Computed values

Task: estimate the SOGGA result for Ge₄IrPt₂ in C2/m, monoclinic.
Answer: density of states within about 0.2 eV of the Fermi level 0.266 states/eV per atom

Task: estimate the HSE06 result for ordered ZnSn₀.₅Ge₀.₅As₀.₅Sb₁.₅ in P1, triclinic (P = 1.5 GPa) (remark: doubtful).
Answer: computed band gap 0.5 eV

Q: What does r2SCAN+rVV10 give for S₆Sn₂W in C2/m, monoclinic?
A: The lattice constant a is 16.07 Å, the lattice constant b is 3.527 Å, the lattice constant c is 7.250 Å, the density is 5.067 g/cm³, the mean distance to the nearest neighbour is 2.467 Å and the β of the conventional cell is 101.7 °.

Q: What does PBEsol give for manganese aluminum in Pm3̄m, cubic (noncoplanar tetrahedral spin state)?
A: The density of states within about 0.4 eV of the Fermi level is 0.911 states/eV per atom, the largest spin moment on one atom is 2.013 μB and the energy relative to the parallel start is 79.21 meV per Mn atom.
In the lab, MnAl (τ, P4/mmm) shows an ordered moment of 1.94 μB (for Mn).

Q: What does vdW-DF2 give for Ba₂BiO₆Sb in R3̄, rhombohedral ((0001)-plane biaxial strain: +1%)?
A: The energy relative to the unstrained cell is 1.904 meV/atom and the mean in-plane stress, positive in tension is 1.938 GPa.

Q: What does HSE06 give for Ba₃IrO₆ in Fm3̄m, cubic?
A: The largest spin moment on one atom is 1.755 μB.

Task: estimate the LDA result for PbS₄Sn₂Zn in P4mm, tetragonal (remark: doubtful: it includes the strain energy of another functional's geometry).
Answer: formation energy -0.5 eV/atom

Task: estimate the r²SCAN result for Nb2Mo5 in C2/m.
Answer: density 9.720 g/cm³, mean distance to the nearest neighbour 2.738 Å, lattice constant a 10.11 Å, lattice constant b 3.188 Å, lattice constant c 7.126 Å and β of the conventional cell 98.12 °

Q: What does r2SCAN-L give for KLiNb2S6 in R3 (+3% biaxial strain in the (10-10) plane, other dimensions held)?
A: The computed band gap is 1.4 eV.

Q: What does r2SCAN+D3(BJ)-ATM give for Ir₂Ti in Fd3̄m, cubic?
A: The formation energy is -0.4 eV/atom.

Task: estimate the PET-OMat-S (machine-learned potential) result for SrYFe2O5 in P4/mmm.
Answer: shear modulus (Hill average) 56.02 GPa, Young's modulus (Hill average) 145.3 GPa, elastic constant C11 222.0 GPa, elastic constant C12 147.4 GPa, elastic constant C13 62.56 GPa and elastic constant C33 145.7 GPa

Q: What does PBEsol give for ilmenite-type magnesium metagermanate in R3̄, rhombohedral (-1.5% uniaxial deformation along [11̄00])?
A: The volume is 10 Å³/atom.
When unstrained MgGeO3 (R-3) is measured, the volume is 9.67 Å³/atom (diffraction).